DFT results

1. C18H10Cl2N2O4 (space group P21/c), at 6 GPa: rVV10 mean atomic volume 8.5 Å³ per atom; vs lab value: C18H10Cl2N2O4 (P21/c) at ambient pressure: volume 10.73 Å³/atom (305 K, diffraction)
2. monoclinic VAg$_2$PO$_6$ (space group C2/m, No. 12), biaxial ε$_∥$ = -1%, (100) plane: r2SCAN (remark: doubtful) directionally averaged hole effective mass (harmonic mean) 3.768 m0
3. orthorhombic SnCl$_3$Br (space group Pmn2$_1$, No. 31): LDA effective mass of electrons 0.90 m0
4. La2P (space group I4/mmm): PBEsol mean atomic volume 26.0 Å³ per atom